First-principles data

[PBEsol] Fe2CoPt2Cu3 (#25): net spin moment = 1.07 μB/atom
[RPBE] La2VAlO6 (#123): net spin moment = 0.19 μB/atom
[r²SCAN] MnCo3 (#123): net spin moment = 0.00 μB/atom; vs lab value: Co0.75Mn0.25 (alloy, Fm-3m): saturation moment per atom 0.5 μB (magnetisation)
[r²SCAN] CsBa2Co2F9 (#160): net spin moment = 0.00 μB/atom
[PBEsol] WCo2 (I4/mmm): net spin moment = 0.71 μB/atom
[r²SCAN] FeBr2, ultrathin sheet, in-plane strain: +2%, biaxial: net spin moment = 1.33 μB/atom
[PBE] Mn2Ni3Sb (P-3m1): net spin moment = 1.41 μB/atom
[PBEsol] SrFe2TiO6 (#155), with the lattice vectors of SrAl2TiO6: net spin moment = 0.59 μB/atom
[PBE] Sr3Ni6P2Sb4 (#71): net spin moment = 0.00 μB/atom
[PBE+U] Mn3Ni4AgO12 (#148): net spin moment = 0.70 μB/atom
[PBE] HfTi2VO8 (#8), -1.5% biaxial strain parallel to (001): net spin moment = 0.08 μB/atom
[PBEsol+U] ScBi2FeO6 (R3), +2.4% uniaxial strain along [0001]: net spin moment = 0.50 μB/atom
[r²SCANh] rutile NiF2 (P42/mnm): net spin moment = 0.00 μB/atom
[r²SCAN] MnZnO3 (R32), +3% biaxial strain in the (0001) plane, other dimensions held: net spin moment = 0.00 μB/atom
[PBEsol] Pr2MgSnO6 (#123), 2.5 GPa: net spin moment = 0.40 μB/atom
[LDA] CrFeAs2 (#164): net spin moment = 0.62 μB/atom